DFT results

formula & symmetry & case & measured & method & remark & result \\
\hline
Al4NiPtIr2 & Pm & on the lattice of Ir2PtNiSi4 & - & DFT-r2SCAN & - & N(E) within ~0.2 eV of E_F 0.403 states/eV per atom \\
WN & P63mc & - & - & DFT-PBEsol & - & N(E) within ~0.2 eV of E_F 0.670 states/eV per atom; average Fermi velocity 4.043 10⁵ m/s \\
ScYbSi2 & Amm2 & - & - & SCAN & 4f levels left out & calculated band-gap energy 0.0 eV \\
BiAgSr & P63/mmc & +1.12% shear strain between [11-20] and [0001] & - & DFT (LDA) & - & calculated band-gap energy 0.0 eV \\
TaNbO5 & Pmc21 & +1.5% biaxial strain in the (010) plane & - & HSE06@PBE & - & calculated band-gap energy 4.6 eV \\
Mo & - & at 10 GPa & Mo (Im-3m) at ambient pressure: volume = 15.58 Å³/atom (diffraction) & PET-MAD-S 1.6 (machine-learned potential) & - & volume 15 Å³ per atom \\
cubic SnSrO3 & Pm-3m & at 8 GPa & - & DFT (LDA) & - & electron band mass 0.23 mₑ \\
NbLiSe3 & R-3c & at 16 GPa & - & revPBE & doubtful & N(E) within ~0.2 eV of E_F 0.151 states/eV per atom \\
Li2TaSbO6 & P4/m & - & - & PET-OMat-S (machine-learned potential) & - & elastic constant C44 70.42 GPa \\
Ta2V3CN4 & P3m1 & - & - & MACE-MPA-0 (machine-learned potential) & - & elastic constant C44 40.49 GPa; VRH Poisson's ratio 0.353; polycrystalline P-wave velocity 6.250 km/s; transverse sound velocity v_t of the polycrystalline aggregate 2.975 km/s; θ_D^el 465.3 K \\
YScO3 & R-3c & - & - & DFT-PBEsol & doubtful & formation energy -3.4 eV/atom \\
HfSc2SrO6 & Imm2 & +1.5% biaxial strain in the (001) plane & - & MACE-MPA-0+D3(BJ) (machine-learned potential) & - & ΔE vs. the undeformed cell 3.647 meV/atom; mean in-plane normal stress in the tension-positive convention 2.984 GPa \\